With HSE06@PBE, we obtain for the (110) facet of zircon (ZrSiO4) (7.0-Å-thick slab) an ionization potential of 9.02 eV.

With PET-OMat-S (machine-learned potential), we obtain for Pt9Ga2Sn in P-3m1 a shear modulus (Hill average) of 60.42 GPa, a Young's modulus (Hill average) of 164.7 GPa, a highest zone-centre vibration of the computed cell of 185.0 cm⁻¹, an energy of mixing from Pt3Ga and Pt3Sn in the Pm-3m structure of 2.064 meV/atom, a Poisson's ratio (Hill average) of 0.363 and a longitudinal speed of sound in a polycrystal of 3.988 km/s.

Calculations on GeSn4SiN8 in No. 6 with PET-OMat-S (machine-learned potential) yield a shear modulus (Hill average) of 39.45 GPa, a Young's modulus (Hill average) of 107.3 GPa, a highest zone-centre vibration of the computed cell of 884.1 cm⁻¹, an energy of mixing from GeSi5N8 and GeSn5N8 in the Pm structure of 36.30 meV/atom, a Poisson's ratio (Hill average) of 0.360 and a Vickers hardness (empirical estimate) of 5.957 GPa.

With EAM (force field), we obtain for Fe3Co2Ni in No. 10 (remark: doubtful: it relaxed to a cell whose proportions differ from the given one's by over 8%) a volume of 11.4 Å³/atom.

With PBEsol, we obtain for TiSiO4 in No. 26 a lattice constant a of 5.630 Å, a lattice constant b of 7.632 Å, a lattice constant c of 5.229 Å, a density of 2.068 g/cm³, a mean distance to the nearest neighbour of 1.683 Å and a mean distance from Ti to its 4 nearest neighbours of 1.803 Å.

With PBE, we obtain for GaAl5P6 in No. 25 a static dielectric constant of 10.8.

With r2SCAN, we obtain for the (010) facet of TiIrO4 in No. 65 (9.7-Å-thick slab) a work function of 5.95 eV.

In the lab, WS2 (R3m) shows an ionisation energy of 5.74 eV (film, 1 layer). With PBE+D3(BJ), we obtain for a 2D sheet of 3R-WS2 (2 layers thick) (remark: doubtful) an ionization potential of 5.19 eV.

Calculations on a neutral titanium vacancy defect in SrTiO3 in No. 38 (relative to the pure elements, supercell of 30 atoms) with MACE-MPA-0+D3(BJ) (machine-learned potential) yield a formation energy of 14.81 eV.

Calculations on Mg2Bi3SbO12 in Cmm2 with LDA (remark: doubtful: it includes the strain energy of another functional's geometry) yield an energy of mixing from MgBi2O6 and MgSb2O6 in the P42/mnm structure of 3.347 meV/atom.

Calculations on Al2SbAs in No. 115 with PBEsol yield a volume of 26.0 Å³/atom.

Calculations on HfZr3Se2S6 in No. 5 with r2SCAN yield a formation energy of -1.63 eV/atom.

Calculations on a (11-20)-cut slab of Li (≈8 Å thick, Li → Y substitution at the outermost Li sites) with r2SCAN yield a work function of 3.17 eV.

Measurements on In2O3 (Ia-3) find an ionisation energy of 8.15 eV. With vdW-DF2, we obtain for the (001) facet of In2O3 in No. 12 (19.8-Å-thick slab) an ionization potential of 6.75 eV.

Calculations on GaAl3B2N6 in No. 8 with PBE yield a transverse speed of sound in a polycrystal of 5.718 km/s and an elastic Debye temperature of 905.0 K.

With PET-OMat-S+D3(BJ) (machine-learned potential), we obtain for substitutional mercury on the indium site (site 2 of 2) in ε-InSe in No. 187 (1 of 16 replaced) a substitution energy of 0.91 eV.

With PBE, we obtain for HfZrNbN3 in No. 11 a shortest distance between two atoms of 2.185 Å.

Calculations on YScIn2Al2N6 in C2 with PBE yield a mean distance from Sc to its 6 nearest neighbours of 2.266 Å and a mean distance from Y to its 6 nearest neighbours of 2.352 Å.

Calculations on the (11-20) facet of Ti2CN in No. 166 (6.1-Å-thick slab) with PET-MAD-S 1.6 (machine-learned potential) yield a surface energy of 3.44 J/m2.

With r2SCAN, we obtain for substitutional sodium on the lead site in Sn3PbSe4 in No. 221 (1 of 4 replaced) a lattice constant a of 6.023 Å and a change in volume per atom of -1.295 %.

Calculations on AuAg3 in No. 194 with PBE yield a formation energy of -0.04 eV/atom.

Calculations on the (001) surface of AgP2 in P21/c (10.7 Å film) with PBEsol yield an electron affinity of 5.12 eV.

Calculations on Sn4Hf3GeN8 in No. 6 with LDA yield a volume of 15.5 Å³/atom.

Calculations on a neutral lithium vacancy defect in ferroelectric LiNbO3 in No. 161 (relative to the pure elements, supercell of 40 atoms) with PBE yield a formation energy of 5.03 eV.

With LDA, we obtain for the (110) facet of NaSi2N3 in No. 36 (14.3-Å-thick slab) an ionization potential of 4.74 eV.

Calculations on RhCu2Ag in No. 10 with PET-OMat-S (machine-learned potential) yield a volume of 14.0 Å³/atom.

Calculations on substitutional titanium on the yttrium site in YSc2N3 in No. 47 (1 of 4 replaced) with PBE (remark: doubtful: it includes the strain energy of another functional's geometry) yield a substitution energy of -0.49 eV.

Calculations on the (110) surface of TiNbSi4 in F222 (6.2 Å film) with r2SCAN yield a density of states within about 0.2 eV of the Fermi level of 0.547 states/eV per atom.

Calculations on substitutional phosphorus on the sulfur site in a sheet of MoS2 (4.17% P doping) with PBEsol (remark: doubtful) yield an electron affinity of 5.82 eV.

Calculations on a (100) film of Ta4NbC5 (about 9 Å thick ({211} on the underlying cubic axes), with W for the outermost Ta) with PBE yield a work function of 4.75 eV.

Calculations on a 2D sheet of HfSSe in No. 164 (4 layers thick) with LDA yield an electron affinity of 5.43 eV.

With PBE0@PBE, we obtain for SrZrO3 in No. 74 a calculated band gap of 6.25 eV.